Formula & Space group & Case & measured & Method & Remark & Result \\
\hline
Mo1 Se1 Ta1 Te3 & P-3m1 & - & - & rev-vdW-DF2 & doubtful & near-Fermi-level density of states (DOS, window half-width ≈ 0.4 eV) 0.461 states/eV per atom \\
B2 CoAl & Pm-3m & +2.25% uniaxial strain along [001], other dimensions held & - & PW91 & - & near-Fermi-level density of states (DOS, window half-width ≈ 0.2 eV) 0.436 states/eV per atom \\
Nb1 O8 Ti3 & P2/m & +2% biaxial strain in the (010) plane, other dimensions held & - & GFN1-xTB (tight binding) & - & near-Fermi-level density of states (DOS, window half-width ≈ 0.4 eV) 0.280 states/eV per atom; strain energy per atom 5.192 meV per atom; average of the two in-plane principal stresses (tension taken as positive) 4.541 GPa \\
wurtzite AlP & P63mc & on the lattice of GaP & unstrained AlP (zincblende, F-43m): smallest direct gap 3.63 eV (at zone centre, extrapolated to 0 K) & GW (G₀W₀@PBE) & - & computed lowest direct band-gap energy E_dir 3.294 eV \\
PtSn4-type IrSn4 & - & - & - & DFT (r2SCAN) & - & near-Fermi-level density of states (DOS, window half-width ≈ 0.2 eV) 0.368 states/eV per atom \\
chalcopyrite AgGaSe2 & - & - & highest zone-centre phonon 252.1 cm⁻¹ (polarised infrared spectroscopy) & DFT (PBEsol) & without LO-TO splitting & highest Γ-point phonon frequency 236 cm^-1 \\
Au1 F4 K1 & I4/mcm & - & - & HSE06@PBE & - & computed energy gap 4.53 eV \\
C5 Nb2 Ta3 & C2/m & - & - & PET-OMat-S (machine-learned potential) & - & formation enthalpy -0.60 eV per atom \\
Hf1 Ni1 Si4 & P2/c & - & - & MACE-MPA-0 (machine-learned potential) & - & wavenumber of the lowest-lying optical phonon at the Brillouin zone centre (negative if imaginary) -91.44 cm^-1 \\
In2GaAlAs4 & Pmm2 & -1.6% biaxial strain in the (100) plane & - & DFT (PBEsol) & doubtful: the gap is so narrow that the bands may be inverted & electron effective mass 0.03 m₀ \\
Cd1 Se1 Te2 Zn2 & Cm & +2.4% biaxial strain in the (010) plane & - & DFT (PBEsol) & - & atomic volume 28.6 A^3/atom \\
Bi2 Sn1 Sr1 & I4/mmm & +1.6% uniaxial strain along [110], other dimensions held & - & PET-OMAD-S (machine-learned potential) & - & strain energy per atom 1.740 meV per atom; uniaxial normal stress (compression negative) 1.123 GPa \\
Al1 Ga1 In2 O6 & R3 & -2.4% uniaxial strain along [1-100] & - & DFT (PBE) & - & electron effective mass 0.22 m₀ \\
Hf1 Si4 W2 Zr1 & Pmm2 & at 4 GPa & - & DFT (PBE) & - & atomic volume 16.1 A^3/atom \\
Cu1 Sb1 Te2 & R3m & - & - & DFT (PBE) & - & near-Fermi-level density of states (DOS, window half-width ≈ 0.2 eV) 0.357 states/eV per atom; mean magnitude of the group velocity on the Fermi surface 3.643 10⁵ m/s \\
Na3 P1 S2 Se2 & Cc & Cc order & - & DFT (PBEsol) & doubtful: the cells may differ in a second way, such as a distortion that only some of them made, so their differences needn't come from the stated change & hole effective mass (harmonic mean over directions) 0.803 m₀; relative energy vs. Fmm2 ordering 2.841 meV per atom \\
Cl6 Co1 Cr1 & R3 & - & - & rev-vdW-DF2 & - & formation enthalpy -1.04 eV per atom \\
HfZrTi2Si4 & Pmmm & at 6 GPa & - & DFT (r2SCAN) & - & computed energy gap 0.00 eV \\
Au1 Cl6 Cs2 P1 & P4/mmm & - & - & DFT (r2SCAN) & - & formation enthalpy -1.21 eV per atom \\
Te-I & - & +3% biaxial strain in the (0001) plane, other dimensions held & - & PBEsol+D3 & - & wavenumber of the lowest-lying optical phonon at the Brillouin zone centre (negative if imaginary) 70.28 cm^-1 \\
SrPbTi2O6 & P4/mmm & P4/mmm order with 67% unlike pairs & - & DFT (PBE) & - & crystallographic density Dx 6.525 g cm⁻³; mean nearest-neighbor separation 2.140 Å \\
bcc Nb & - & -0.75% biaxial strain in the (001) plane & - & r2SCAN+SOC & - & near-Fermi-level density of states (DOS, window half-width ≈ 0.2 eV) 1.442 states/eV per atom; mean magnitude of the group velocity on the Fermi surface 5.853 10⁵ m/s; strain energy per atom 1.443 meV per atom; average of the two in-plane principal stresses (tension taken as positive) -1.749 GPa \\
I1 P1 W1 & P-6m2 & - & - & DFT (r2SCAN) & - & near-Fermi-level density of states (DOS, window half-width ≈ 0.2 eV) 0.558 states/eV per atom \\
rutile VO2 & P42/mnm & -1.2% uniaxial strain along [001] & - & DFT (PBEsol) & - & near-Fermi-level density of states (DOS, window half-width ≈ 0.2 eV) 0.518 states/eV per atom; near-EF spin polarization 72.01 %; maximum atom-resolved spin moment 0.977 μ_B; strain energy per atom 1.614 meV per atom; uniaxial normal stress (compression negative) -4.067 GPa \\